According to HSE06, Ba2Au3Pb4As (space group P-4m2) has a volume of 29.0 Å³ per atom.

At the HSE06 level, rhombohedral manganese hexafluorotitanate (space group #148) shows a volume of 15.7 Å³ per atom.

Measurements on Ba1 Cu2 O2 (I41/amd) find a volume of 16.48 Å³/atom (diffraction). According to HSE06, tetragonal Ba1 Cu2 O2 (space group #141) has a volume of 16.7 Å³ per atom.

At the PET-OMAD-S (machine-learned potential) level, tetragonal Ba1 Cl3 Rb1 (space group #127) shows a volume of 37.7 Å³ per atom.

According to SG4, tetragonal Ag1 Au1 Ga2 Se4 (space group #82) has a volume of 24.1 Å³ per atom.

According to PBEsol, Sc4C2SbAs (space group P-6m2) (-0.5% biaxial strain in the (11-20) plane) has a volume of 16.6 Å³ per atom.

In the lab, MgS (Fm-3m) shows a volume of 17.61 Å³/atom (diffraction). At the r²SCAN level, NiAs-type magnesium sulfide shows a volume of 17.6 Å³ per atom.

At the vdW-DF2 level, rhombohedral O1 Si1 Y1 (space group #166) shows a volume of 18.3 Å³ per atom.